In3P3S4Sn4 (No. 1) was studied in r2SCAN meta-GGA (remark: without LO-TO splitting), where its highest zone-center phonon equals 338 cm-1. Within PET-MAD, anharmonic (SCPH), static frequency at 300 K, on a structure that the potential relaxed and DFT didn't, Al2As4BeSn (No. 82) (temperature: 300) is found to have a static frequency of the lowest optical mode at Γ at 300 K by SCPH in a learned potential of 97 cm⁻¹. Within isotropic Eliashberg theory in PBEsol, In4NaPb3 (No. 187) is found to have a superconducting temperature by isotropic Eliashberg theory of 5.0 K. Within HSE06 with spin-orbit coupling, defect chalcopyrite HgIn2Se4 is found to have a share of the conduction edge's spins on one axis in HSE06 of 50 %, a spin splitting at the conduction edge in HSE06 of 0.000 meV, a band gap with spin-orbit coupling in HSE06 of 1.36 eV, a spin splitting at the valence edge in HSE06 of 0.000 meV, a split-off energy of the valence edge in HSE06 of 0.425 eV and a Rashba coefficient of the conduction edge in HSE06 of 0.06 eV Å. Experimentally, HgIn2Se4 (I-4) has a band gap of 1.58 eV (experimental column of Table 2). Within r2SCAN+D4, 1T-ZrTe2 (P-3m1) is found to have a magnetic moment of 0.0 μB/atom. GePt2 (No. 139) was studied in r2SCAN meta-GGA, where its volume equals 17 Å³/atom. Within r2SCAN meta-GGA, OsSiTh (No. 129) is found to have a volume of 21 Å³/atom. Within r2SCAN+rVV10, Sn3Ir2Te3 (R-3) is found to have a volume of 26 Å³/atom. Within r2SCAN meta-GGA, LiBaYTe3 (Cmcm) is found to have a magnetic moment of 0.0 μB/atom. AgCs2I6Sb (No. 87) was studied in r2SCAN+rVV10, where its density-of-states mass of the electrons equals 0.68 mₑ, its electron mass in the lightest direction equals 0.27 mₑ, its electron mass in the heaviest direction equals 0.27 mₑ, its electrons' distance to the next band at their edge equals 2.18 eV, its density-of-states mass of the holes equals 0.77 mₑ and its hole mass in the lightest direction equals 0.25 mₑ. Within r2SCAN meta-GGA, B2Na3O6Sc (No. 147) is found to have a static dielectric constant of 9. Within r2SCAN meta-GGA, BiS3Sb (No. 160) is found to have a formation energy of -0.3 eV/atom.